Calculated properties

MoCo in P4/mmm, fixed MoIr cell / r2SCAN+SOC / DOS near E$_{F}$ (about ±0.2 eV): 1.026 states/eV per atom / highest spin magnetic moment among all atomic sites: 1.763 Bohr magnetons / maximum magnitude of the site-projected orbital moment: 0.102 Bohr magnetons
YWO$_{4}$ in Cmmm / PBEsol / bulk modulus: 193 GPa
K6O2S in P-31m, at 6 GPa / HSE06 / mean atomic volume: 23.5 Å3/atom
MgTl$_{2}$S$_{4}$ in R-3m / rVV10 (remark: without LO-TO splitting) / highest-frequency Γ mode without LO–TO splitting: 334 cm^-1
Ga$_{5}$P$_{3}$Sb$_{2}$ in R3m, ε_[11-20] = -0.8%, uniaxial / PBEsol / lowest optical-branch frequency at the BZ center (negative for an imaginary mode): 35.42 cm^-1
SrMnSn in P4/nmm / LDA (remark: doubtful: it includes the strain energy of another functional's geometry) / ΔH$_{f}$: -0.14 eV/atom
LaYAl$_{2}$ in P4/mmm / HISS / bulk modulus: 60 GPa
rhombohedral graphite (carbon) in R-3m, -1.2% (0001) biaxial strain / vdW-DF3-opt2 / strain energy: 10.56 meV atom⁻¹ / mean in-plane normal stress in the tension-positive convention: -16.05 GPa
Ba$_{3}$MgO in Pm-3m / SOGGA / DOS near E$_{F}$ (about ±0.2 eV): 1.011 states/eV per atom / polycrystalline shear modulus in the Voigt-Reuss-Hill approximation: 13.25 GPa / Hill-averaged Young's modulus: 34.62 GPa / c$_{11}$: 39.20 GPa / c$_{12}$: 25.13 GPa / c$_{44}$: 20.21 GPa
BeCd$_{2}$ZnSe$_{4}$ in R3m / HISS+SOC / calculated smallest valence-to-conduction band gap at the same k-point: 2.156 eV
CaScZn$_{4}$ in Pmmm, -2% (001) biaxial strain / vdW-DF2 / mean atomic volume: 20.0 Å3/atom
AgNaSn2Cl6 in R3 / SG4 / calculated E$_{gap}$: 3.35 eV
ilmenite-type LiNbO3 in R-3, +4.5% shear strain between [1-100] and [11-20] / PET-OMat-S (machine-learned potential) (remark: without LO-TO splitting) / highest-frequency Γ mode without LO–TO splitting: 754 cm^-1 [expt.: unstrained LiNbO3 (R-3): highest zone-centre phonon 738 cm⁻¹ (powder, Raman scattering)]
Ca$_{3}$HgF$_{8}$ in Pm-3m / LDA / mean atomic volume: 12.9 Å3/atom
Ga3PSb2 in P3m1, +3% shear strain between [0001] and [11-20] / PBEsol / lowest optical-branch frequency at the BZ center (negative for an imaginary mode): 39.70 cm^-1
Ta$_{7}$Mo in Cmmm, -0.8% (010) biaxial strain / TPSS / calculated E$_{gap}$: 0.00 eV